Computed values

HSE06 run on L12 TiNi3 in Pm-3m (remark: doubtful: it includes the strain energy of another functional's geometry) finished: energy of formation = -0.4 eV/atom; vs lab value: TiNi3 (hexagonal, P63/mmc): formation enthalpy -33.5 kcal/mol (298 K)
GGA-PBEsol run on KLi2Sb in Amm2 finished: energy of formation = -0.5 eV/atom
GAM run on gallium(II) oxide in Immm finished: energy of formation = -1.4 eV/atom
GGA-PBEsol run on rutile tin(IV) oxide, at p = 4.5 GPa (remark: without LO-TO splitting) finished: top optical phonon = 761 cm-1; vs lab value: SnO2 (rutile (cassiterite), P42/mnm) at ambient pressure: highest zone-centre phonon 773 cm⁻¹ (Raman)